Computed values

Task: estimate the DFT (r2SCAN) result for GdYAl (Pnma, no. 62).
Answer: bulk modulus B0 54 GPa

Task: estimate the r2SCAN+rVV10 result for GaSiSb (P-3m1, no. 164).
Answer: bulk modulus B0 65 GPa

When Y3Ga5O12 (Ia-3d) is measured, the bulk modulus is 175 GPa (garnet, single crystal, from measured elastic constants, Brillouin scattering).
Task: estimate the DFT-PBEsol result for Y3Ga5O12 (Ia-3d).
Answer: bulk modulus B0 169 GPa

Task: estimate the r2SCAN+rVV10 result for Li2BaBi2 (P4/nmm, no. 129).
Answer: bulk modulus B0 33 GPa

Q: What does DFT (r2SCAN) give for Mo12GeSi3 (Pmmm)?
A: The bulk modulus B0 is 262 GPa.

Task: estimate the DFT-PBEsol result for orthorhombic ZnGeN2.
Answer: bulk modulus B0 180 GPa

Q: What does r2SCAN+D4 give for Li2HfI6 (R-3, no. 148)?
A: The bulk modulus B0 is 13 GPa.

Task: estimate the r2SCAN+D4 result for chalcopyrite CdSiAs2.
Answer: bulk modulus B0 71 GPa

Q: What does DFT (r2SCAN) give for Zr5NiSb3 (P63/mcm)?
A: The bulk modulus B0 is 124 GPa.

Task: estimate the r2SCAN+rVV10 result for Sm3GaO6 (Cmc2_1, no. 36).
Answer: bulk modulus B0 149 GPa

Q: What does DFT (r2SCAN) give for Ac3Mg2Au3In (Amm2, no. 38)?
A: The bulk modulus B0 is 60 GPa.

Q: What does r2SCAN+rVV10 give for Ag2PS3 (P2_1/c, no. 14)?
A: The bulk modulus B0 is 43 GPa.

Q: What does DFT (r2SCAN) give for Hf2S (C2/m, no. 12)?
A: The bulk modulus B0 is 101 GPa.

Q: What does r2SCAN+rVV10 give for ScZrN2 (R-3m)?
A: The bulk modulus B0 is 241 GPa.

Experiment gives CuMnO2 (C2/m) a bulk modulus of 116 GPa (monoclinic distorted delafossite, powder, synchrotron XRD in diamond anvil cell).
Task: estimate the r2SCAN+U result for crednerite CuMnO2.
Answer: bulk modulus B0 129 GPa

Task: estimate the DFT (r2SCAN) result for Y8Ni8CuBi7 (F-43m, no. 216).
Answer: bulk modulus B0 87 GPa